Calculated properties

Crystal	Symmetry	Case	Method	Remark	Result	lab value
1T''-NbTe2	-	+1.6% biaxial strain in the (001) plane	r2SCAN+D3(BJ)	-	atomic volume 27 Å³/atom	unstrained NbTe2 (C2/m): volume = 26.20 Å³/atom (diffraction)
tetragonal InLuN2	P4/mmm, No. 123	on the lattice of LaInN2	r2SCAN	-	mean nearest-neighbor separation 2.489 Å; mean distance d_avg of the 6 nearest atoms from the Lu site 2.521 Å	-
trigonal Te	-	-	MS2	-	incompressibility 24 GPa	bulk modulus = 23 GPa (measurement temperature between 1 and 300 K)
AgNiPdSn	P3m1	-	PBE	doubtful	density of electronic states g(E) within roughly 0.2 eV on either side of the Fermi level 0.630 states/eV per atom	-